DFT results

LDA predicts that stishovite (silicon(IV) oxide) (remark: doubtful: it includes the strain energy of another functional's geometry) has a heat of formation of -3.06 eV/atom. In experiments on SiO2 (P42/mnm), the formation enthalpy is -874.4 kJ/mol, or -3.0207 eV/atom (stishovite, 298 K).
PBEsol predicts that monoclinic AuBiCl<sub>4</sub> (#12) (remark: doubtful: it includes the strain energy of another functional's geometry) has a heat of formation of -0.62 eV/atom.
PET-OMat-S (machine-learned potential) predicts that hexagonal CoNiRu<sub>2</sub> (#187) has a heat of formation of 0.15 eV/atom.
SevenNet-0 (machine-learned potential) gives orthorhombic Al<sub>4</sub>CoIr<sub>2</sub>Ni (#65) a heat of formation of -0.80 eV/atom.
r2SCAN+rVV10 gives trigonal Al<sub>2</sub>AsB<sub>6</sub>P<sub>7</sub> (#156) (remark: doubtful: it includes the strain energy of another functional's geometry) a heat of formation of -0.26 eV/atom.
PBEsol+D3(BJ) predicts that rhombohedral sodium acid fluoride (#166) has a heat of formation of -2.31 eV/atom. As measured, it has a formation enthalpy of -906 kJ/mol (298 K).
optB88-vdW gives orthorhombic ordered Ta<sub>0.5</sub>Nb<sub>0.5</sub>As (#44) a heat of formation of -0.52 eV/atom.
MACE-MPA-0 (machine-learned potential) predicts that AuSn8Sb (C222) has a heat of formation of 0.01 eV/atom.
rSCAN gives tetragonal K2SnCl6 (P4/mnc) (remark: doubtful: it includes the strain energy of another functional's geometry) a heat of formation of -1.70 eV/atom. In the lab, K2SnCl6 (Fm-3m) shows a formation enthalpy of -1518 kJ/mol, or -1.748 eV/atom (single crystal, 298 K).
PBE gives tetragonal O<sub>8</sub>PbSiZr<sub>2</sub> (#82) a heat of formation of -2.53 eV/atom.
PET-OMat-S (machine-learned potential) gives hexagonal AlBHf<sub>6</sub>Sb (#174) a heat of formation of -0.40 eV/atom.
PET-OMat-S (machine-learned potential) gives hexagonal ReSSe (#186) (remark: doubtful: it includes the strain energy of another functional's geometry) a heat of formation of -0.17 eV/atom.
PBE+U gives orthorhombic FeMn<sub>2</sub>O<sub>8</sub>V<sub>2</sub> (#64) a heat of formation of -2.20 eV/atom.
PET-OMat-S (machine-learned potential) gives triclinic ordered Sc<sub>0.5</sub>Al<sub>0.25</sub>Ga<sub>0.25</sub>N (#2) (P-1 ordering, 80% unlike pairs) a heat of formation of -1.23 eV/atom.
PW91 gives cubic AsFe<sub>4</sub> (#221) (remark: doubtful: it includes the strain energy of another functional's geometry) a heat of formation of 0.96 eV/atom.
rVV10 gives trigonal S<sub>2</sub>Se<sub>6</sub>Ta<sub>3</sub>W (#156) a heat of formation of -0.75 eV/atom.
PBE gives trigonal ordered CuGa<sub>0.5</sub>Al<sub>0.5</sub>O<sub>2</sub> (#164) a heat of formation of -1.69 eV/atom.
PBE predicts that trigonal ordered VS<sub>1.5</sub>Se<sub>0.5</sub> (#156) (remark: doubtful: it includes the strain energy of another functional's geometry) has a heat of formation of -0.84 eV/atom.
PBE predicts that trigonal Co<sub>7</sub>Fe<sub>2</sub>Mn (#156) (remark: doubtful) has a heat of formation of 0.05 eV/atom.
PBEsol gives DyNbS4 (I-4m2) a heat of formation of -1.16 eV/atom.
PBEsol predicts that orthorhombic CaO<sub>6</sub>PbSn<sub>2</sub> (#25) has a heat of formation of -1.89 eV/atom.
PW91 gives rhombohedral AlO<sub>4</sub>TlZn (#160) a heat of formation of -1.83 eV/atom.
PBEsol+D3(BJ) predicts that tetragonal MgO<sub>6</sub>Sn<sub>5</sub> (#99) (remark: doubtful: it includes the strain energy of another functional's geometry) has a heat of formation of -1.54 eV/atom.
PBE predicts that monoclinic MoSe<sub>4</sub>V (#11) (remark: doubtful: it includes the strain energy of another functional's geometry) has a heat of formation of -0.60 eV/atom.
LDA predicts that monoclinic CoGePd<sub>3</sub>Si<sub>3</sub> (#6) has a heat of formation of -0.56 eV/atom.
SevenNet-0 (machine-learned potential) predicts that trigonal MgO<sub>3</sub>Zn<sub>2</sub> (#156) has a heat of formation of -1.87 eV/atom.
SevenNet-0 (machine-learned potential) gives ilmenite CdTiO3 (R-3) a heat of formation of -2.31 eV/atom. Experimentally, it has a formation enthalpy of -1231 kJ/mol (298 K, Barin's thermochemical tables).
PBEsol gives tetragonal CaO<sub>6</sub>PbZr<sub>2</sub> (#99) a heat of formation of -2.93 eV/atom.
rSCAN gives VTaGe4 (Pmc21) a heat of formation of -0.12 eV/atom.
PBE gives orthorhombic AgCu<sub>5</sub>Sb<sub>2</sub> (#38) a heat of formation of 0.09 eV/atom.
r2SCAN gives ordered ReSe₁.₅Te₀.₅ (#156) (remark: doubtful: it includes the strain energy of another functional's geometry) a heat of formation of -0.01 eV/atom.
r2SCAN+D3(BJ) gives monoclinic ordered Hf<sub>0.25</sub>Zr<sub>0.25</sub>Ti<sub>0.5</sub>S<sub>2</sub> (#10) a heat of formation of -1.70 eV/atom.